First-principles data

tetragonal Cu3AsS4, Te on the Cu site (Te(Cu)) (site 1 of 2), 1 in every 12 substituted
functional: HSE06
remark: doubtful: it includes the strain energy of another functional's geometry
substitution energy: 3.30 eV

La2Pd6BSn (C2/m), neutral La interstitial, 30-atom cell, from the pure elements
functional: HSE06
remark: doubtful: it includes the strain energy of another functional's geometry
E_f: -0.04 eV

V3N2 (R-3c)
functional: PBEsol
average DOS within approximately ±0.4 eV of the Fermi level: 0.694 states/eV per atom

ordered Si0.5Ge0.375Sn0.125 (Pmm2), neutral missing Sn atom (v(Sn)), simulation box of 32 atoms
functional: r²SCAN
calculated HOMO-LUMO energy gap ΔEHL: 0.000 eV

Mo3S5Te (Cm)
functional: MACE-MPA-0+D3(BJ) (machine-learned potential)
lowest q = 0 optical phonon frequency ν_opt (minus sign if imaginary): 92.42 cm^-1

BaCuGe3 (I4mm), La on the Ba site (La(Ba)), 1 in every 5 substituted
functional: MACE-MPA-0 (machine-learned potential)
substitution energy: -0.42 eV

3R-CuGaO2, Ag on the Cu site (Ag(Cu)), 14.3% Ag substitution
functional: DD-RSH-CAM
calculated largest spacing between adjacent energy levels near the Fermi level: 3.054 eV
calculated HOMO-LUMO energy gap ΔEHL: 3.054 eV
observed: undoped CuGaO2 (R-3m): band gap = 2.55 eV (powder, optical absorption)

NiV2Se6 (C2/m), As substituting for Se (site 2 of 3), 1 in 18
functional: r2SCAN+SOC
remark: doubtful: it includes the strain energy of another functional's geometry
substitution energy: 1.15 eV

Zr2O(001) surface (P4_2/mnm), thickness t = 4.9 Å
functional: PBEsol
calculated electronic band gap: 0.00 eV

IrZnIn2(11-20) surface (P6_3/mmc), thickness t = 11.1 Å
functional: r²SCAN
average DOS within approximately ±0.2 eV of the Fermi level: 0.358 states/eV per atom

Cd6S2Se3Te (Cm), P substituting for Se (site 2 of 3), 1 in 9
functional: PET-OMat-S (machine-learned potential)
substitution energy: 1.57 eV

Ti3CuAl8 (Imm2), neutral missing Al atom (v(Al)) (site 7 of 8), 24-atom supercell, referenced to the pure elements
functional: r²SCAN
E_f: 2.07 eV

Zn2ZrF8 (C2/m)
functional: optB86b-vdW
remark: doubtful: it includes the strain energy of another functional's geometry
E_f: -3.01 eV/atom

CoSiGe (P4/nmm)
functional: LDA
average DOS within approximately ±0.4 eV of the Fermi level: 0.466 states/eV per atom

Ta2Nb2CN3 (Cm)
functional: PBEsol
E_f: -1.16 eV/atom

Mg6La3Zn3AsP8 (P31m), close pair
functional: mBEEF
remark: doubtful: it includes the strain energy of another functional's geometry
E(pair) − E(isolated defects): 0.024 eV